DFT results

Within optB88-vdW, AlWSe4 (Cmmm) is found to have a computed band gap of 0.00 eV. Within LAK, Mo2Ti (P4/nmm) is found to have a computed band gap of 0.00 eV. BiLi2NaI6 (R3) (+1.5% (0001) biaxial strain) was studied in DD-RSH-CAM+SOC, where its computed band gap equals 2.90 eV. Within HSEsol, Hg3MgS2Se2 (R3m) is found to have a computed band gap of 0.00 eV. Within DD-r2SCANH+SOC, Bi2CaS4 (Cmcm) is found to have a computed band gap of 0.89 eV. AgSc2AsSe2 (I-4m2) (+3% uniaxial strain along [100], other dimensions held) was studied in hybrid DFT (HSE06), where its computed band gap equals 1.95 eV. Al5RhW4 (P4/m) (at the lattice parameters of Ru4RhAl5) was studied in SG4, where its computed band gap equals 0.00 eV. Within hybrid DFT (HSE06), MoNbSi4 (C2/m) (P = 3 GPa) is found to have a computed band gap of 0.00 eV. Within HISS, SnPtS2Se2 (P-3m1) (-2% biaxial strain in the (0001) plane) is found to have a computed band gap of 1.12 eV. wurtzite GaP (P63mc) was studied in RS-DDH, where its computed band gap equals 2.09 eV. Experimentally, GaP (P63mc) has a band gap of 2.19 eV (nanostructure, film, 10 K, photoluminescence excitation). Within TM, CoZn2MnSe4 (P-42m) (uniaxial strain ∥ [001]: +0.75%) is found to have a computed band gap of 0.16 eV. Within DFT (LDA), ScRhNiIn (Imm2) is found to have a computed band gap of 0.00 eV. HfSH2 (R3m) was studied in HISS, where its computed band gap equals 1.43 eV. Within DD-r2SCANH, CdNa2Cs2P2 (R-3m) is found to have a computed band gap of 1.96 eV. Zn3BeO4 (I-42m) (P = 5 GPa) was studied in PBEsol+D3(BJ), where its computed band gap equals 1.64 eV. Bi2TeS3 (P1) was studied in GW (G₀W₀@HSE06), where its computed band gap equals 1.22 eV. Within WC, Cu5Ta (P4/mmm) is found to have a computed band gap of 0.00 eV. Within DFT (PBEsol), AlGa2MgSr (I-4m2) is found to have a computed band gap of 0.00 eV. Within hybrid DFT (HSE06), tetragonal YC2 (I4/mmm) (+1% (001) biaxial strain) is found to have a computed band gap of 0.00 eV. As measured, unstrained YC2 (I4/mmm) has a band gap of 0 eV (a metal, no gap). HfSi3CGe3 (R3m) was studied in hybrid DFT (HSE06), where its computed band gap equals 0.38 eV. SnInS3 (P-31m) was studied in HISS, where its computed band gap equals 1.33 eV. ZnCuAgGeSe4 (I-4) (at the lattice parameters of AgCuZnSnSe4) was studied in DFT (PBEsol), where its computed band gap equals 0.00 eV. Ir4GeSi (P4/mmm) was studied in hybrid DFT (HSE06), where its computed band gap equals 0.00 eV. Within hybrid DFT (HSE06), AlLuY2O6 (R-3) (biaxially strained by +2% in the (10-10) plane, cell otherwise fixed) is found to have a computed band gap of 5.76 eV.